Simulation summary

* Al5N2PAs2 (space group R3m): PET-OMAD-S (machine-learned potential) V/N 16.9 A^3/atom
* HfZrVN3 (space group Imm2): TPSS density of states within about 0.2 eV of the Fermi energy 0.364 states/eV per atom, spin polarization near the Fermi level 11.36 %, max. atomic spin moment m_s 1.417 μ_B
* SnWO5 (space group Pmc21), +2% uniaxial strain along [001]: DFT-r2SCAN strain energy 0.692 meV/atom, uniaxial stress (+ tensile, − compressive) 0.697 GPa
* SnSiO4 (space group F-43m), 1.5 GPa: DFT-PBEsol static dielectric constant κ 4.4
* MgCd2O3 (space group P3m1), at 16 GPa: DFT-PBEsol V/N 13.0 A^3/atom
* orthorhombic NaOH, -1.5% uniaxial strain parallel to [010]: DFT-PBE (remark: doubtful) b 11.30 angstrom [measured: NaOH (Cmcm): b = 11.378 Å (294 K, X-ray diffraction, on the paper's own axes)]
* MgNiTi2O6 (space group R3): rigid-ion Morse (force field) G_VRH 81.05 GPa, Young's modulus (Voigt–Reuss–Hill average) 209.7 GPa, elastic stiffness c11 330.7 GPa, elastic stiffness c12 131.1 GPa, elastic stiffness c13 84.86 GPa, elastic stiffness c33 277.7 GPa
* Ta2WMoS8 (space group Pmm2), -3% biaxial strain in the (010) plane: r2SCAN+rVV10 density of states within about 0.4 eV of the Fermi energy 0.403 states/eV per atom